DFT results

orthorhombic AgHS in No. 39 | HSE06+D3(BJ) (remark: doubtful: it relaxed to a cell whose proportions differ from the given one's by over 8%) | volume 18 Å³ per atom
trigonal Zn<sub>6</sub>S<sub>2</sub>SeTe<sub>3</sub> in No. 156 | r2SCAN+D3(BJ) | volume 24 Å³ per atom
hexagonal CsAgS in No. 187 | r²SCAN | volume 30 Å³ per atom
cubic Rb<sub>6</sub>OTe<sub>2</sub> in No. 225 | MACE-MPA-0 (machine-learned potential) | volume 40 Å³ per atom
Mg2Si in Fm-3m, +2.4% uniaxial strain along [001] | LDA | volume 21 Å³ per atom [measured: unstrained Mg2Si (Fm-3m): volume = 21.34 Å³/atom (diffraction)]
trigonal MgYNi<sub>2</sub>Bi<sub>2</sub> in No. 164 | PBEsol | volume 20 Å³ per atom
orthorhombic SnPbGe<sub>4</sub> in No. 44 | HSE06 | volume 28 Å³ per atom
rhombohedral CsC<sub>2</sub>N<sub>2</sub>Br in No. 166 | HSE06 | volume 35 Å³ per atom